TaRuCo (space group P63/mmc) by AM05 => density of states within about 0.4 eV of the Fermi level 0.697 states/eV per atom
Mn2Ga2Sn (space group P-3m1), (0001) surface, 5.0 Å film by optPBE-vdW => work function 4.63 eV
PbCdSn2Te4 (space group C2/m) by DFT-r2SCAN => volume 32.0 Å³/atom
Ba2CuZnO4 (space group P4/mmm), substitutional B impurity at the Zn site, site fraction 1/4 by HISS => density of states within about 0.4 eV of the Fermi level 0.064 states/eV per atom
MgZn2WN4 (100) (space group I-42m), slab thickness = 9.4 Å by DFT-r2SCAN => ionization potential 5.90 eV
V4W3 (space group I4/mmm), neutral vanadium vacancy (Vac_V) (site 2 of 2), supercell of 35 atoms, under vanadium-rich conditions by DFT-PBEsol => formation energy 3.54 eV
Rh5In6 (001) (space group Immm), slab thickness = 20.3 Å by HSEsol => work function 4.55 eV
α-LiMgN (110) (space group F-43m), slab thickness = 8.8 Å by sX-LDA => calculated smallest direct gap 1.946 eV [expt.: bulk LiMgN (alloy, Fm-3m): band gap = 3.3 eV]
RuPt (11-20) (space group P-6m2), slab thickness = 5.5 Å by DFT-r2SCAN => work function 4.93 eV
MnBi2S4 (space group P-1), Al atom occupying a Mn lattice site (Al_Mn) (site 2 of 2), site fraction 1/4 by DFT-HSE06 (remark: not the ground state) => calculated widest gap near the Fermi level 1.520 eV, calculated gap between filled and empty levels 0.000 eV, net spin moment of the cell 14 μB, largest spin moment on one atom 4.490 μB
MgCd3Zn2S6, thin film exposing the (10-10) face, ~12 Å thick ({11-20} of the parent hexagonal lattice), outermost S replaced by O by HSEsol => calculated band gap 2.93 eV
W2TiSi2C5 (space group R3m), neutral Ti-on-W antisite (Ti_W) (site 2 of 2), supercell of 40 atoms by r2SCAN+D3(BJ)-ATM => density of states within about 0.4 eV of the Fermi level 0.341 states/eV per atom
LaTiO3 (space group R-3c), F substituting for O, 1 in 18 by DFT-PBEsol => substitution energy 1.24 eV
MgCdHf2Ti2O10 (space group Cm) by MACE-MPA-0 (machine-learned potential) => formation energy -3.09 eV/atom
MgZn2P2 (11-20) (space group P-3m1), slab thickness = 7.8 Å by WC (remark: doubtful: it includes the strain energy of another functional's geometry) => surface energy 0.87 J/m2
Cs2AgF5 (space group P4/mmm) by SevenNet-l3i5 (machine-learned potential) (remark: doubtful: it relaxed to a cell whose proportions differ from the given one's by over 8%) => elastic constant C44 6.00 GPa, Poisson's ratio (Hill average) 0.317
RbH2SeI (space group Pmma) by DFT-PBEsol => bulk modulus 7 GPa
CdZn4Se4Te (11-20) (space group R3m), slab thickness = 8.2 Å by DFT-r2SCAN => electron affinity 3.68 eV
Cu2Bi5O12 (space group C2/m), neutral Bi vacancy (V_Bi) (site 2 of 3), 38 atoms per supercell, pure elements as reference by DFT (LDA) (remark: doubtful: it includes the strain energy of another functional's geometry) => formation energy 5.29 eV
VMoSi4 (space group Cmme) by BEEF-vdW => volume 13.2 Å³/atom
La6PSb5 (space group C2/m) by r2SCAN+SOC (remark: doubtful: it includes the strain energy of another functional's geometry) => formation energy -1.57 eV/atom
Gd2B3C2 (010) (space group Cmmm), slab thickness = 20.5 Å by DFT-PBEsol => work function 5.33 eV
CsKPdH4 (100) (space group I-4m2), slab thickness = 12.1 Å by DFT-HSE06 => surface energy 0.13 J/m2
Co3Ga (100) (space group I4/mmm), slab thickness = 3.6 Å by r2SCAN+rVV10 => magnetic moment 1.33 μB/atom